compound; space group; case; functional; result; experiment
tetragonal Cu2GaInS4; I-4; (001) in-plane biaxial strain of -0.5%; MACE-MPA-0+D3(BJ) (machine-learned potential); "strain energy 0.219 meV per atom; average in-plane stress (tensile positive) -0.352 GPa"; -
orthorhombic HfO4Si; Cmmm; -; PET-OMAD-S (machine-learned potential); average volume per atom 10 A^3/atom; HfO4Si (I41/amd): volume = 10.73 Å³/atom (diffraction)
rhombohedral GeTe; -; -; PET-OMat-S (machine-learned potential); bulk elastic modulus 29 GPa; bulk modulus = 36.7 GPa (resonant ultrasound spectroscopy at room temperature)
B2 NiAl; Pm-3m; on the lattice of NiMn; r²SCAN; theoretical band gap 0.0 eV; unstrained NiAl (CsCl structure, Pm-3m): band gap = 0 eV (metallic, no gap)
monoclinic GeN8Si4Sn; Pm; -; GFN1-xTB (tight binding); electron band mass 1.48 m_0; -
tetragonal HfO2; -; (001) in-plane biaxial strain of +1%; PBEsol; "orientationally averaged electronic relative permittivity ε_r,∞ 5.000; long-wavelength index of refraction (isotropic average) 2.236; signed birefringence (n_ε − n_ω) -0.136"; unstrained HfO2 (phase not stated): electronic permittivity = 4 (refractive index squared), refractive index = 1.95 (infrared)
hexagonal CoIn3; P6_3/mmc; -; r²SCAN; ΔH_f 0.3 eV per atom; -
trigonal C5Pb2Si3; P3m1; -; PET-OMat-S (machine-learned potential); "shear modulus (VRH average) 94.60 GPa; Hill Young's modulus E_H 231.9 GPa; elastic modulus C11 276.0 GPa; elastic modulus C12 71.42 GPa; elastic modulus C13 61.83 GPa; elastic modulus C33 329.3 GPa"; -